First-principles data

[AM05] cesium dihydrogen phosphate [P21/m, #11], uniaxially strained by -4.5% along [001]: E(ε) − E(0) = 2.999 meV/atom, σ (uniaxial, tension positive) = -1.601 GPa
[DFT (LDA)] rutile titanium dioxide, +3% equibiaxial strain in (100): V/N = 10.3 Å^3/atom [measured: unstrained TiO2 (P42/mnm): volume = 10.41 Å³/atom (diffraction)]
[DFT-PBEsol] alpha-PbF2 [Pnma], +3.6% biaxial strain in the (001) plane, other dimensions held (remark: doubtful): conduction-band effective mass = 0.84 m_0
[PET-OMAD-S (machine-learned potential)] GaIn3N2As2 [P-4m2, #115]: lowest Γ-point phonon frequency excluding acoustic modes (imaginary reported as negative) = 27.54 cm-1
[PBE0@PBE] PbSi5N8 [I-4, #82]: theoretical Eg (direct) = 4.271 eV
[HSE06@PBE] Sn4SeS7, sheet (remark: doubtful): electron affinity = 4.86 eV
[DFT-PBEsol] CuCaO2 [P4/mmm, #123]: elastic tensor component C13 = 34.29 GPa, elastic tensor component C33 = 192.6 GPa, elastic tensor component C44 = 39.17 GPa, Poisson's ratio (Voigt–Reuss–Hill average) = 0.276, longitudinal sound velocity vl (polycrystalline) = 6.873 km/s, polycrystalline shear wave velocity = 3.823 km/s
[DFT-PBEsol] HgMoTa2 [Fm-3m, #225], P = 12 GPa: lowest Γ-point phonon frequency excluding acoustic modes (imaginary reported as negative) = 131.8 cm-1
[PBE+D3(BJ)] HfMoS4 [Pm], -2% biaxial strain in the (001) plane: density of electronic states g(E) within roughly 0.2 eV on either side of the Fermi level = 0.520 states/eV per atom, E(ε) − E(0) = 10.98 meV/atom, mean biaxial stress (tension positive) = -4.644 GPa
[DFT (LDA)] Ru2ZrN3 [I4/mmm, #139] (remark: doubtful: it includes the strain energy of another functional's geometry): heat of formation = -0.68 eV/atom
[CHGNet 0.3.0 (machine-learned potential)] ordered Mg0.5Zn0.5Cu3 [P4/mmm, #123], +1.6% equibiaxial strain in (110): E(ε) − E(0) = 2.799 meV/atom, mean biaxial stress (tension positive) = 2.099 GPa
[DFT-PBEsol] CuScOTe [Pmm2, #25], +3% equibiaxial strain in (001): lowest Γ-point phonon frequency excluding acoustic modes (imaginary reported as negative) = 59.76 cm-1
[MACE-MPA-0 (machine-learned potential)] aluminum niobate [P-4m2, #115]: elastic tensor component C11 = 331.9 GPa, elastic tensor component C12 = 256.9 GPa, elastic tensor component C13 = 78.19 GPa, elastic tensor component C33 = 265.1 GPa, elastic tensor component C44 = -424.1 GPa
[r2SCAN+rVV10] ordered ReSe0.5Te1.5 [P3m1, #156] (remark: doubtful: it includes the strain energy of another functional's geometry): heat of formation = 0.11 eV/atom
[PBEsol+D3(BJ)] AlN [F-43m], -0.75% uniaxial strain along [111]: V/N = 10.3 Å^3/atom [measured: unstrained AlN (P63mc): volume = 10.43 Å³/atom (diffraction)]
[rigid-ion Morse (force field)] MgZn2O3 [P3m1], +2.4% biaxial strain in the (0001) plane: E(ε) − E(0) = 5.526 meV/atom, mean biaxial stress (tension positive) = 2.578 GPa